Ti-Ir compound Ti2Ir [#227]
functional: PBEsol
DOS within ~0.4 eV of EF: 1.251 states/eV per atom

BaYAgSe3 [Cmcm], +2% biaxial strain in the (001) plane, other dimensions held
functional: PBEsol
calculated band-gap energy: 1.2 eV

MgZn4SSe4 [#160], +0.75% (10-10) biaxial strain
functional: PBEsol
V/N: 23 Å3/atom

BaAgGa2 [Cmcm]
functional: r2SCAN+SOC
formation energy per atom: -0.4 eV per atom

Li2TlAsS4 [I-42m], +1.5% biaxial strain in the (100) plane
functional: LDA
optical transition energy (median): 4.567 eV
total energy per atom referenced to zero strain: 1.235 meV atom⁻¹
mean biaxial stress (tension positive): 0.702 GPa

Ga2Al4P3As3 [Pm]
functional: r2SCAN
V/N: 22 Å3/atom

Ba2I3Br [P-3m1]
functional: HSE06
remark: doubtful: two programs disagree under PBEsol
effective mass of electrons: 0.37 m₀

ordered Hf0.5Zr0.5Se5 [#38], -1.2% (001) biaxial strain
functional: optPBE-vdW
V/N: 27 Å3/atom

magnesium niobium oxide (Mg3Nb6O11) [#164], -0.75% (10-10) biaxial strain
functional: evGW@r2SCAN
calculated band-gap energy: 1.3 eV

Sc-Hf-In compound Sc2HfIn [#123]
functional: r2SCAN
V/N: 23 Å3/atom

ordered Ga0.625Al0.375As [#160]
functional: r2SCAN
formation energy per atom: -0.5 eV per atom

Y4Al5Zn [Amm2], +1% uniaxial strain along [100], other dimensions held
functional: r2SCAN
DOS within ~0.2 eV of EF: 0.723 states/eV per atom
total energy per atom referenced to zero strain: 1.035 meV atom⁻¹
axial stress under uniaxial loading (tensile positive): 1.516 GPa

Cd2AlIn3Se8 [R-3m]
functional: PBEsol
effective mass of electrons: 0.05 m₀

C12H8Br2AgN4 [P-1]
functional: MS-B86bl
remark: doubtful: a missing or small moment may come from starting with too little spin, or none
DOS within ~0.4 eV of EF: 0.104 states/eV per atom

Hf2Zr2CN3 [#156]
functional: MACE-MPA-0 (machine-learned potential)
lowest optical phonon frequency at Γ (imaginary shown as negative): 86.60 cm-1

Rh-Ni-Ru-Al compound Rh3Ni3Ru2Al8 [#123], +1% (001) biaxial strain
functional: PBEsol
V/N: 13 Å3/atom

Nd2MnIr4As3 [P-4m2]
functional: PBEsol+SOC
magnetic moment: 0.9 μ_B/atom

MoTaSeTe3 [P3m1]
functional: optB86b-vdW
calculated band-gap energy: 0.0 eV

1T-TaTe2 [#164]
functional: LDA
V/N: 25 Å3/atom
experiment: TaTe2 (C2/m): volume = 26.32 Å³/atom (diffraction)

CS2 [#167], pressurized to 1 GPa
functional: GW (G0W0 from r2SCAN)
calculated smallest valence-to-conduction band gap at the same k-point: 5.475 eV

C5FeO5 [#15]
functional: LDA+U
effective mass of electrons: 3.88 m₀

Si2Ge [#194], in the unit cell of Ni2Ge
functional: PBEsol
DOS within ~0.2 eV of EF: 0.389 states/eV per atom

CdZnSSe [#186], in the unit cell of MgZnSSe
functional: HSE06+BSE
optical transition energy (median): 5.606 eV

Mg-W-Pd compound Mg3WPd12 [#123]
functional: EAM (force field)
lowest optical phonon frequency at Γ (imaginary shown as negative): 40.25 cm-1

strontium sulfide (SrS2) [#62]
functional: PBEsol+D3
calculated band-gap energy: 0.7 eV
experiment: SrS2 (C2/c): band gap = 2.47 eV (nanostructure, diffuse reflectance)

calcium lanthanum yttrium telluride (CaLaY2Te4) [#10], uniaxial strain ε = +0.8% along [001]
functional: HSE06
DOS within ~0.2 eV of EF: 0.450 states/eV per atom

BAl6P6Sb [R3m]
functional: TASK
calculated band-gap energy: 0.0 eV

W-Rh-Ni compound WRhNi2 [#139]
functional: r2SCAN
unit cell dimension a: 3.658 Å
lattice constant c: 7.472 Å
density: 13.42 g/cm^3
average nearest-neighbor distance: 2.587 Å
minimum distance from W to its nearest neighbors: 2.587 Å
longest W bond length in the first coordination shell: 2.614 Å

indium aluminum oxide (In6Al2O) [#225], in the unit cell of Sc6Al2O
functional: PBEsol
B0: 112 GPa

BaTi2PbO6 [P4/mmm]
functional: r2SCAN
density: 7.122 g/cm^3
average nearest-neighbor distance: 2.141 Å
unit cell dimension a: 3.971 Å
lattice constant c: 7.930 Å
⟨dNN⟩ (Pb site, 12-fold coordination): 2.793 Å

magnesium vanadium aluminum silicide (Mg3VAl9Si5) [#189]
functional: PBE
formation energy per atom: 0.0 eV per atom

Ge2Bi2S5 [P-3m1]
functional: r2SCAN+rVV10
direction-averaged hole mass mh (harmonic mean): 0.360 m₀
optical transition energy (median): 2.882 eV